DFT results

PET-MAD-S 1.6+D3(BJ) (machine-learned potential) gives HfSiC₂ in P6₃mc a volume of 13 Å³/atom.
DFT-PBE gives Ba₂SrHf₃O₉ in P-3m1 (remark: doubtful) a direction-averaged hole mass mh (harmonic mean) of 1.230 mₑ.
DFT (LDA) gives CdBr₂ in P-3m1 a volume of 26 Å³/atom.
CHGNet 0.3.0 (machine-learned potential) predicts that ordered Ga₀.₅Al₀.₅N in P3m1 (-2.4% equibiaxial strain in (11-20)) has a volume of 11 Å³/atom.
PET-OMAD-S (machine-learned potential) gives SbGaS₂Te in Imm2 an E_f of -0.2 eV/atom.
DFT-PBEsol predicts that V₂WMo₂C₅ in R-3m has a density of states N(E) averaged over approximately EF ± 0.2 eV of 0.481 states/eV per atom.
TPSS predicts that ordered Mg₀.₅Zn₀.₅O in Cm (uniaxial [010] strain of +1.2%) (remark: doubtful) has a direction-averaged hole mass mh (harmonic mean) of 0.852 mₑ.
DFT-PBE predicts that NaCrSe2 in R-3m has a mass density of 4.584 g/cm^3, an average nearest-neighbor distance ⟨dNN⟩ of 2.676 Å, a lattice parameter along the a axis of 3.778 Å, a c of 20.48 Å and an avg. NN distance at the Cr site (6 neighbors) of 2.570 Å. As measured, it has a = 3.732, c = 20.396 Å (300 K, diffraction).
PET-MAD-S 1.6 (machine-learned potential) gives Nb₂Ti₆Si₇Ge in Pmmm (+0.75% [100]/[010] shear strain) a strain energy of 0.153 meV per atom and a stress in shear of 0.400 GPa.
GLLB-SC gives YAlO₃ in Imma an electron band mass of 0.81 mₑ.
DFT (r2SCAN) gives InP a volume of 26 Å³/atom. As measured, it has a volume of 25.41 Å³/atom (diffraction).
DFT (r2SCAN) predicts that ordered ZnSe₀.₅Te₀.₅ in R-3m has a lattice parameter along the a axis of 3.879 Å, a c of 19.43 Å, a mass density of 6.636 g/cm^3 and an average nearest-neighbor distance ⟨dNN⟩ of 2.728 Å.
DFT (LDA) gives NaVSe₂ in R-3m (at the lattice parameters of NaInSe₂) an electronic density of states at the Fermi level N(EF) of 1.198 states/eV per atom, an average Fermi velocity of 1.256 10⁵ m/s, a degree of spin polarisation around EF of 100 % and a maximum site-projected spin moment of 2.390 Bohr magnetons.
DFT-PBE predicts that ordered W₀.₅Mo₀.₅O₃ in P2₁ (uniaxial [100] strain of +3%) has a theoretical direct band gap of 1.122 eV.
DFT (r2SCAN) predicts that vacancy-ordered double perovskite Cs₂ZrI₆ has a theoretical E_gap of 2.1 eV.
rev-vdW-DF2 gives TiPtSe2Te2 in P-3m1 (at 2 GPa) a volume of 23 Å³/atom.